KSn4P3O12 (R3c): calculated and measured properties

Lattice constant a
- calculated, DFT-r2SCAN: 9.796 Å
- calculated, DFT-PBE: 10.1 Å
- measured: 9.712 Å (X-ray diffraction)

Volume
- calculated, DFT-r2SCAN: 16.99 Å³/atom
- calculated, DFT-PBE: 18.54 Å³/atom
- calculated, LAK: 17.3 Å³/atom
- calculated, MACE-MPA-0 (machine-learned potential): 18.4 Å³/atom
- calculated, DFT-PBEsol: 15.41 Å³/atom
- measured: 16.74 Å³/atom (293 K, diffraction)

Lattice constant c
- calculated, DFT-r2SCAN: 24.53 Å
- calculated, DFT-PBE: 25.21 Å
- measured: 24.363 Å (X-ray diffraction)

Density
- calculated, DFT-r2SCAN: 3.87 g/cm³
- calculated, DFT-PBE: 3.578 g/cm³
- measured: 3.999 g/cm³ (X-ray density, X-ray diffraction)